Simulation summary

PdNi12Ag3 in P4/mmm by EAM (force field) -> volume 13 Å³/atom
Nb2 Ru1 Ti3 in P6₃/mmc, #194 by r2SCAN -> elastic constant C33 280.6 GPa, elastic constant C44 64.26 GPa, Poisson's ratio (Hill average) 0.314, longitudinal speed of sound in a polycrystal 6.089 km/s, transverse speed of sound in a polycrystal 3.170 km/s, elastic Debye temperature 413.1 K
O3 Pb1 Ru1 in Pnma, #62, under 6 GPa by r2SCAN (remark: doubtful) -> volume 12 Å³/atom
C6H6Br2N2O in P-1, on the lattice of C6H6I2N2O by LDA -> theoretical band gap 2.7 eV
Ni2 Sb1 Sn1 in P6̄m2, #187 by r2SCAN -> volume 17 Å³/atom
C₂₂H₂₅Br₂NO₂S₂Sn in P1̄, #2 by rVV10 -> hole mass (harmonic mean over directions) 3.642 m_e, shear modulus (Hill average) 2.78 GPa, Young's modulus (Hill average) 7.65 GPa, Poisson's ratio (Hill average) 0.377
Y2ScInN4 in Pmmm by PBEsol -> energy of formation -1.4 eV/atom
ordered NaSe₀.₅S₀.₅ in P6₃mc, #186, +0.8% isotropic strain within the (101̄0) plane by PBEsol -> volume 23 Å³/atom
Ga1 In1 Ni1 O6 Sc1 in R3, #146 by PET-OMat-S (machine-learned potential) -> elastic constant C11 201.8 GPa, elastic constant C12 182.8 GPa, elastic constant C13 102.3 GPa, elastic constant C33 230.7 GPa, elastic constant C44 -33.98 GPa
Cd1 Mg4 S6 Sn1 in P2/m, #10, lattice fixed to that of Mg₄CdZnS₆ by HSE06 -> theoretical smallest direct gap 2.639 eV, hole mass (harmonic mean over directions) 0.515 m_e
Cu1 Np1 O1 Sb1 in P4/nmm, #129 by PBEsol -> net moment 0.8 μB/atom
Ho1 I1 O4 Sb2 in P4/mmm, #123 by MACE-MPA-0 (machine-learned potential) -> bulk modulus 85 GPa
As1 O1 in C2/c, #15, under 3 GPa by HSE06+D3(BJ) -> theoretical band gap 2.1 eV
C26H12Br4GaS14 in P21/m, +1.6% biaxial strain in the (001) plane, other dimensions held by r²SCAN+D3(BJ) -> density of states within about 0.4 eV of the Fermi level 0.057 states/eV per atom
Mo1 Pt2 Se5 Te1 in Cm, #8 by optPBE-vdW (remark: doubtful: the gap is so narrow that the bands may be crossed or inverted) -> theoretical band gap 0.1 eV
Ni2 Si3 Ti1 in R3m, #160 by PET-OMAD-S (machine-learned potential) -> volume 14 Å³/atom
F1 H7 Lu8 O8 in R3m, #160, under 20 GPa by HSE06 -> volume 11 Å³/atom
Al2 As1 Ga4 Sb5 in C2, #5, +1% isotropic strain within the (001) plane by MACE-MPA-0 (machine-learned potential) -> volume 29 Å³/atom
O4 Sn1 Sr2 in P4₂/ncm, #138, +1.2% isotropic strain within the (001) plane by PET-OMAD-S (machine-learned potential) -> energy relative to the unstrained cell 2.126 meV/atom, mean in-plane stress, positive in tension 1.893 GPa
Ge1 Nb1 W1 in P4/nmm, #129 by vdW-DF2 (remark: doubtful: it includes the strain energy of another functional's geometry) -> energy of formation 0.2 eV/atom
Ca1 Ge1 O8 P2 in C2/c, #15 by PBEsol -> volume 12 Å³/atom; vs lab value: volume 11.48 Å³/atom (293 K, diffraction)
NaLuRhSb in P-43m by PBEsol -> density of states within about 0.4 eV of the Fermi level 0.352 states/eV per atom, highest zone-centre vibration of the computed cell 229.7 cm⁻¹, energy relative to the F-43m order 122.3 meV/atom
Ce1 O1 P1 Zn1 in R3̄m, #166, +0.75% isotropic strain within the (101̄0) plane by PBEsol -> density of states within about 0.2 eV of the Fermi level 1.375 states/eV per atom, spin polarisation near the Fermi level 93.58 %, largest spin moment on one atom 0.848 μB, energy relative to the unstrained cell 1.011 meV/atom, mean in-plane stress, positive in tension 1.429 GPa
C12H4I4Se2S4 in P-1 by ωB97X -> theoretical band gap 3.5 eV